PdAuPtSn2 (P3m1) (on the lattice of PdAuNiSn2) was studied in HSE06 (remark: without LO-TO splitting), where its top zone-centre optical mode equals 226 cm^-1. When unstrained LuVO4 (I41/amd) is measured, the highest zone-centre phonon is 900 cm⁻¹ (single crystal, polarized micro-Raman spectroscopy). Within HSE06, zircon-type lutetium vanadate ((001) in-plane biaxial strain of +2.4%, no out-of-plane cell relaxation) (remark: without LO-TO splitting) is found to have a top zone-centre optical mode of 911 cm^-1. Within PBEsol, Ag5Al (P4/mmm) (at 1.5 GPa) (remark: without LO-TO splitting) is found to have a top zone-centre optical mode of 258 cm^-1. Within HSE06, CdIr7 (Fm-3m, No. 225) (remark: without LO-TO splitting) is found to have a top zone-centre optical mode of 241 cm^-1. CdGaAlSSe3 (P1) (+2% biaxial strain in the (001) plane) was studied in HSE12 (remark: without LO-TO splitting), where its top zone-centre optical mode equals 416 cm^-1. GeTaTi (Pmmn, No. 59) was studied in PET-OMAD-S (machine-learned potential) (remark: without LO-TO splitting), where its top zone-centre optical mode equals 262 cm^-1. CdHgMg2Te4 (P3m1, No. 156) (+1% biaxial strain parallel to (0001)) was studied in PBEsol (remark: without LO-TO splitting), where its top zone-centre optical mode equals 258 cm^-1. Within LDA, KAsS2 (P-3m1) (remark: without LO-TO splitting) is found to have a top zone-centre optical mode of 286 cm^-1. NbTiZn2 (P4/mmm, No. 123) was studied in rev-vdW-DF2 (remark: without LO-TO splitting), where its top zone-centre optical mode equals 280 cm^-1. Ga2Na2S2SeTe (Pm, No. 6) was studied in PBEsol (remark: without LO-TO splitting), where its top zone-centre optical mode equals 446 cm^-1. InIr7 (Fm-3m, No. 225) was studied in r2SCAN (remark: without LO-TO splitting), where its top zone-centre optical mode equals 231 cm^-1. Within r2SCAN, AsCuS (P-3m1, No. 164) (-2.4% biaxial strain parallel to (10-10)) (remark: without LO-TO splitting) is found to have a top zone-centre optical mode of 386 cm^-1. Within PBEsol, beta-MnNi (+4.5% axial strain along [111] at fixed cross-section) (remark: without LO-TO splitting) is found to have a top zone-centre optical mode of 249 cm^-1. Within PBEsol, CGe2Si2 (R3m, No. 160) (+1.2% biaxial strain parallel to (0001)) (remark: without LO-TO splitting) is found to have a top zone-centre optical mode of 760 cm^-1. Within HSE06, FePt4 (I4/m, No. 87) (remark: without LO-TO splitting) is found to have a top zone-centre optical mode of 182 cm^-1. BiCu2LaO2Te2 (P4mm, No. 99) (keeping the LaYCu2O2Te2 lattice) was studied in r2SCAN (remark: without LO-TO splitting), where its top zone-centre optical mode equals 407 cm^-1. Within rVV10+SOC, Cd2Mg2STe3 (Pmm2, No. 25) (remark: without LO-TO splitting) is found to have a top zone-centre optical mode of 321 cm^-1. Cu2SrTe2 (P-3m1, No. 164) was studied in PBEsol (remark: without LO-TO splitting), where its top zone-centre optical mode equals 159 cm^-1. Lu2InS (R-3m) was studied in HSE06 (remark: without LO-TO splitting), where its top zone-centre optical mode equals 304 cm^-1. Within SevenNet-0 (machine-learned potential), NbTaV3 (Cm, No. 8) (at p = 12 GPa) (remark: without LO-TO splitting) is found to have a top zone-centre optical mode of 242 cm^-1. Ti5WGa2 (I4/mmm) was studied in HSE06 (remark: without LO-TO splitting), where its top zone-centre optical mode equals 285 cm^-1. Hg4Se3Te (R3m, No. 160) (-2.4% biaxial strain parallel to (11-20)) was studied in PBEsol (remark: without LO-TO splitting), where its top zone-centre optical mode equals 178 cm^-1. Within PBEsol, AgCoNi2 (R-3m, No. 166) (remark: without LO-TO splitting) is found to have a top zone-centre optical mode of 287 cm^-1. Within PBEsol, ILi2O6Y (R-3, No. 148) (at p = 4 GPa) (remark: without LO-TO splitting) is found to have a top zone-centre optical mode of 761 cm^-1. Within MACE-MPA-0 (machine-learned potential), AsO6PbPt (P312, No. 149) (remark: without LO-TO splitting) is found to have a top zone-centre optical mode of 590 cm^-1. CdCl6Cs2Ge (Fm-3m, No. 225) was studied in HSE06 (remark: without LO-TO splitting), where its top zone-centre optical mode equals 264 cm^-1. β-tellurium(VI) oxide (-4.5% biaxial strain parallel to (11-20)) was studied in r2SCAN (remark: without LO-TO splitting), where its top zone-centre optical mode equals 901 cm^-1. Al2SeS (P2/m) was studied in PBEsol (remark: without LO-TO splitting), where its top zone-centre optical mode equals 468 cm^-1. K2O5S2 (P21/m, No. 11) ((001) in-plane biaxial strain of -2.25%, no out-of-plane cell relaxation) was studied in r2SCAN (remark: without LO-TO splitting), where its top zone-centre optical mode equals 1189 cm^-1. I6MgRbSb (P312, No. 149) (at p = 6 GPa) was studied in PET-OMAD-S (machine-learned potential) (remark: without LO-TO splitting), where its top zone-centre optical mode equals 273 cm^-1. Within HSE06, CdKNaO2 (C2/m, No. 12) (remark: without LO-TO splitting) is found to have a top zone-centre optical mode of 474 cm^-1. Within HSE06, Ba3Sr3P3ICl2 (Cm) (remark: without LO-TO splitting) is found to have a top zone-centre optical mode of 248 cm^-1.